Computed values

At the r2SCAN level, VRuCo2 (space group P4/mmm) shows an a of 3.563 Å, a lattice parameter c of 3.631 Å, a ρ of 9.725 g/cm³, an average distance from each atom to its closest neighbor of 2.519 Å and an average distance from Co to its 12 nearest neighbors of 2.535 Å. At the r2SCAN level, Sr2ZnPBi (space group P21/m) shows an a of 7.647 Å, a cell parameter along the b axis of 4.500 Å, a lattice parameter c of 9.456 Å, a ρ of 5.128 g/cm³, an average distance from each atom to its closest neighbor of 2.641 Å and a cell angle beta (conventional cell) of 107.0 °. As measured, LaCN2Cl (P21/m) has a = 5.33, b = 4.03, c = 7.545 Å (single crystal, 293 K, single-crystal X-ray diffraction, on the paper's own axes). At the r2SCAN level, LaCN2Cl (space group P21/m) shows an a of 5.338 Å, a cell parameter along the b axis of 4.035 Å, a lattice parameter c of 7.588 Å, a ρ of 4.429 g/cm³, an average distance from each atom to its closest neighbor of 1.855 Å and a cell angle beta (conventional cell) of 100.4 °. According to r2SCAN, ScAlN2 (space group P4/mmm) (+0.8% biaxial strain in the (001) plane) has an a of 3.074 Å, a lattice parameter c of 4.301 Å, a ρ of 4.084 g/cm³, an average distance from each atom to its closest neighbor of 2.151 Å, a min. N–1NN distance of 2.151 Å and a first-shell N bond distance (max.) of 2.174 Å. At the r2SCAN+D3(BJ) level, HfSn<sub>3</sub>SSe<sub>7</sub> (space group P3m1, trigonal) (+1.2% biaxial strain in the (0001) plane) shows an a of 3.831 Å, a lattice parameter c of 24.55 Å, a ρ of 5.957 g/cm³, an average distance from each atom to its closest neighbor of 2.691 Å, a min. Hf–1NN distance of 2.685 Å and a first-shell Hf bond distance (max.) of 2.686 Å. According to r2SCAN, K2ScSbTe3S (space group Pm) (-2.4% uniaxial strain along [001]) has an a of 7.652 Å, a cell parameter along the b axis of 4.246 Å, a lattice parameter c of 8.125 Å, a ρ of 4.323 g/cm³, an average distance from each atom to its closest neighbor of 2.934 Å and a min. Sb–1NN distance of 2.893 Å. According to r2SCAN, SrHfV2O8 (space group C2/m) (+1.5% uniaxial strain along [001]) has an a of 8.700 Å, a cell parameter along the b axis of 5.708 Å, a lattice parameter c of 7.454 Å, a ρ of 4.451 g/cm³, an average distance from each atom to its closest neighbor of 1.801 Å and a min. O–1NN distance of 1.647 Å. According to r2SCAN, AlB<sub>2</sub>N<sub>3</sub> (space group P3m1, trigonal) (+2% biaxial strain in the (11-20) plane) has an a of 2.788 Å, a lattice parameter c of 6.898 Å, a ρ of 3.289 g/cm³, an average distance from each atom to its closest neighbor of 1.609 Å, a min. B–1NN distance of 1.545 Å and a first-shell B bond distance (max.) of 1.735 Å. According to r2SCAN, ordered Ga<sub>0.75</sub>Al<sub>0.25</sub>N (space group I-42m, tetragonal) (+2.4% biaxial strain in the (001) plane) has an a of 4.579 Å, a lattice parameter c of 8.698 Å, a ρ of 5.321 g/cm³, an average distance from each atom to its closest neighbor of 1.926 Å, a min. N–1NN distance of 1.901 Å and a first-shell N bond distance (max.) of 1.971 Å. At the HSE06+D3 level, ZrSSe (space group P21/m) (-1.5% biaxial strain in the (100) plane) shows an a of 6.237 Å, a cell parameter along the b axis of 3.665 Å, a lattice parameter c of 6.335 Å, a ρ of 4.639 g/cm³, an average distance from each atom to its closest neighbor of 2.579 Å and a min. Se–1NN distance of 2.664 Å. At the r2SCAN level, Rb<sub>2</sub>ZrClI<sub>3</sub>Br<sub>2</sub> (space group Cm, monoclinic) shows an a of 10.61 Å, a cell parameter along the b axis of 11.70 Å, a lattice parameter c of 7.695 Å, a ρ of 3.949 g/cm³, an average distance from each atom to its closest neighbor of 2.862 Å and a cell angle beta (conventional cell) of 132.5 °. At the r2SCAN level, Mg<sub>4</sub>Pt<sub>3</sub>AuGa<sub>2</sub> (space group C2, monoclinic) shows an a of 8.865 Å, a cell parameter along the b axis of 5.482 Å, a lattice parameter c of 8.274 Å, a ρ of 9.545 g/cm³, an average distance from each atom to its closest neighbor of 2.601 Å and a cell angle beta (conventional cell) of 118.2 °. At the r2SCAN level, TaMn4Ru (space group F-43m) shows an a of 6.630 Å, a ρ of 11.44 g/cm³, an average distance from each atom to its closest neighbor of 2.463 Å, a min. Mn–1NN distance of 2.321 Å and a first-shell Mn bond distance (max.) of 2.367 Å. At the r2SCAN level, Ti<sub>3</sub>In<sub>3</sub>Al<sub>2</sub> (space group P-62m, hexagonal) shows an a of 7.424 Å, a lattice parameter c of 3.096 Å, a ρ of 6.091 g/cm³ and an average distance from each atom to its closest neighbor of 2.792 Å. At the r2SCAN level, Al<sub>3</sub>NAs<sub>2</sub> (space group I-4m2, tetragonal) (at 16 GPa) shows an a of 3.632 Å, a lattice parameter c of 14.16 Å, a ρ of 4.354 g/cm³, an average distance from each atom to its closest neighbor of 2.120 Å, a min. N–1NN distance of 1.938 Å and a first-shell N bond distance (max.) of 1.938 Å. At the r2SCAN level, InGaAl3P5 (indium gallium aluminum phosphide) (space group #44) shows an a of 3.927 Å, a cell parameter along the b axis of 3.927 Å, a lattice parameter c of 27.81 Å, a ρ of 3.255 g/cm³, an average distance from each atom to its closest neighbor of 2.390 Å and a min. P–1NN distance of 2.369 Å. According to r2SCAN, CsLaTe2 (space group R3m) has an a of 4.747 Å, a lattice parameter c of 27.11 Å, a ρ of 4.962 g/cm³, an average distance from each atom to its closest neighbor of 3.408 Å and an average distance from Te to its 3 nearest neighbors of 3.264 Å. In experiments on unstrained SiC (4H, P63mc), the density is 3.21 g/cm³. In experiments on unstrained SiC (α-SiC X, hexagonal, P3m1), a = 3.079, c = 25.184 Å. At the r2SCAN level, 10H-silicon carbide (space group P3m1, trigonal) (+1% uniaxial strain along [0001]) shows an a of 3.076 Å, a lattice parameter c of 25.43 Å, a ρ of 3.195 g/cm³, an average distance from each atom to its closest neighbor of 1.887 Å, a min. Si–1NN distance of 1.886 Å and a first-shell Si bond distance (max.) of 1.909 Å. According to r2SCAN, Ca<sub>2</sub>Mg<sub>2</sub>Au<sub>4</sub>AlGa (space group C222, orthorhombic) (-3% biaxial strain in the (010) plane) has an a of 5.745 Å, a cell parameter along the b axis of 12.43 Å, a lattice parameter c of 5.744 Å, a ρ of 8.206 g/cm³, an average distance from each atom to its closest neighbor of 2.743 Å and a min. Al–1NN distance of 2.620 Å. According to r2SCAN, YAg<sub>2</sub>Ga<sub>2</sub> (space group Fmmm, orthorhombic) has an a of 6.034 Å, a cell parameter along the b axis of 6.030 Å, a lattice parameter c of 10.75 Å, a ρ of 7.543 g/cm³, an average distance from each atom to its closest neighbor of 2.647 Å and an average distance from Ga to its 5 nearest neighbors of 2.560 Å. According to r2SCAN, GaAl4As4Sb (space group I-4m2) has an a of 4.086 Å, a lattice parameter c of 28.86 Å, a ρ of 4.129 g/cm³ and an average distance from each atom to its closest neighbor of 2.487 Å. In experiments on unstrained AlN (rock-salt, Fm-3m), a = 4.05 Å. In experiments on unstrained AlN (wurtzite, P63mc), the density is 3.26 g/cm³ (300 K). At the r2SCAN level, rock-salt aluminum nitride (-1% biaxial strain in the (111) plane) shows an a of 4.009 Å, a ρ of 4.226 g/cm³, an average distance from each atom to its closest neighbor of 2.004 Å, a min. Al–1NN distance of 2.004 Å, a first-shell Al bond distance (max.) of 2.004 Å and a relative change in the (111) interplanar spacing of 0.144 %. At the r2SCAN level, AgCuIn<sub>2</sub>Se<sub>2</sub>Te<sub>2</sub> (space group C2, monoclinic) shows an a of 8.652 Å, a cell parameter along the b axis of 12.28 Å, a lattice parameter c of 6.154 Å, a ρ of 5.804 g/cm³, an average distance from each atom to its closest neighbor of 2.558 Å and a cell angle beta (conventional cell) of 134.6 °. Experiment gives unstrained HgB2C8N8 (P-3m1) a = 7.817, c = 6.017 Å. According to HSE06+D3, HgB<sub>2</sub>C<sub>8</sub>N<sub>8</sub> (space group P-3m1, trigonal) (+3% biaxial strain in the (0001) plane) has an a of 8.066 Å, a lattice parameter c of 5.865 Å, a ρ of 2.162 g/cm³, an average distance from each atom to its closest neighbor of 1.262 Å, a min. N–1NN distance of 1.150 Å and a first-shell N bond distance (max.) of 1.153 Å. According to r2SCAN, RbScF2Cl2 (space group P4/mmm) has an a of 4.046 Å, a lattice parameter c of 8.514 Å, a ρ of 2.851 g/cm³, an average distance from each atom to its closest neighbor of 2.403 Å and a nearest-neighbor distance averaged over Cl atoms of 2.495 Å. According to r2SCAN, HfZrGa2 (space group Amm2) has an a of 3.799 Å, a cell parameter along the b axis of 3.918 Å, a lattice parameter c of 10.13 Å, a ρ of 9.012 g/cm³ and an average distance from each atom to its closest neighbor of 2.654 Å. Experimentally, Ag2VPO6 (C2/m) has a = 12.431, b = 6.298, c = 6.3 Å (single crystal, single-crystal X-ray diffraction, on the paper's own axes). At the r2SCAN level, Ag2VPO6 (space group C2/m) shows an a of 12.33 Å, a cell parameter along the b axis of 6.251 Å, a lattice parameter c of 6.332 Å, a ρ of 5.356 g/cm³, an average distance from each atom to its closest neighbor of 1.711 Å and a cell angle beta (conventional cell) of 90.40 °. At the r2SCAN level, K<sub>4</sub>ZnSb<sub>2</sub> (space group R-3m, rhombohedral) shows an a of 6.002 Å, a lattice parameter c of 28.83 Å, a ρ of 2.578 g/cm³ and an average distance from each atom to its closest neighbor of 3.110 Å. At the r2SCAN level, MgFe2O3 (space group C2/m) (at 3 GPa) (remark: not the ground state) shows an a of 5.101 Å, a cell parameter along the b axis of 9.065 Å, a lattice parameter c of 2.941 Å, a ρ of 5.351 g/cm³, an average distance from each atom to its closest neighbor of 2.093 Å and a min. Fe–1NN distance of 2.123 Å. At the r2SCAN level, CdIn<sub>2</sub>GeO<sub>6</sub> (space group R3, rhombohedral) shows an a of 5.387 Å, a lattice parameter c of 14.31 Å, a ρ of 7.073 g/cm³ and an average distance from each atom to its closest neighbor of 1.988 Å. Measurements on NbS2 (R3m) find a = 3.33, c = 17.81 Å (rhombohedral) and a density of 4.4 g/cm³ (rhombohedral, 298 K). At the r2SCAN+D3(BJ) level, 3R-niobium disulfide (space group R3m, rhombohedral) shows an a of 3.332 Å, a lattice parameter c of 18.18 Å, a ρ of 4.473 g/cm³, an average distance from each atom to its closest neighbor of 2.472 Å, a min. Nb–1NN distance of 2.470 Å and a first-shell Nb bond distance (max.) of 2.474 Å. At the r2SCAN+D3(BJ) level, InSiTe<sub>2</sub>S (space group C2, monoclinic) (at 1 GPa) shows an a of 6.783 Å, a cell parameter along the b axis of 11.63 Å, a lattice parameter c of 6.920 Å, a ρ of 5.234 g/cm³, an average distance from each atom to its closest neighbor of 2.400 Å and a min. Te–1NN distance of 2.505 Å.